HSE06 gives cesium potassium nickel fluoride (CsKNiF₆) (space group F-43m, no. 216) (using the CsRbNiF₆ cell parameters) a calculated bandgap of 4.34 eV. HSE06 predicts that cadmium titanium tin oxide (Cd₂TiSnO₆) (space group R3, no. 146) (under biaxial strain of -1% in the (0001) plane) has a calculated bandgap of 3.84 eV. When BN (hexagonal, P63/mmc) is measured, the band gap is 6.4 eV (approximate). GW (G0W0 from PBEsol) predicts that w-BN (space group P63mc) has a calculated bandgap of 6.72 eV. GLLB-SC gives germanane (GeH) (space group P-3m1, no. 164) a calculated bandgap of 1.54 eV. Measurements on GaP (P63mc) find a band gap of 2.19 eV (nanostructure, film, 10 K, photoluminescence excitation). HSE06@PBE gives wurtzite GaP (space group P6₃mc, no. 186) (+1% strain along [11-20], no Poisson relaxation) a calculated bandgap of 2.04 eV. PBEsol gives the Ta-Nb-Co compound TaNbCo₄ (space group P-6m2, no. 187) ((0001) in-plane biaxial strain of +2.4%, no out-of-plane cell relaxation) a calculated bandgap of 0.00 eV. rev-vdW-DF2 predicts that cadmium hafnium chloride (CdHfCl₆) (space group R-3m, no. 166) (using the CdPtCl₆ cell parameters) has a calculated bandgap of 3.22 eV. PBEsol gives rubidium platinum palladium carbide (Rb₄PtPdC₄) (space group P-3m1, no. 164) (using the Cs₄PtPdC₄ cell parameters) a calculated bandgap of 1.15 eV. HSE06 gives ScGe₂SbTe₅ (space group P3m1, no. 156) ((0001) in-plane biaxial strain of +2.4%, no out-of-plane cell relaxation) a calculated bandgap of 0.68 eV. HSE06@PBE predicts that hafnium zirconium oxide (HfZrO₄) (space group P-4m2, no. 115) (uniaxial [001] strain of -1.6%) has a calculated bandgap of 6.14 eV. HSE06 gives AlBN₂ (space group P-3m1, no. 164) a calculated bandgap of 3.35 eV. PBE+D3(BJ) gives Ge₃Si₃N₈ (space group R-3m, no. 166) (uniaxial [0001] strain of -2.4%) a calculated bandgap of 2.61 eV.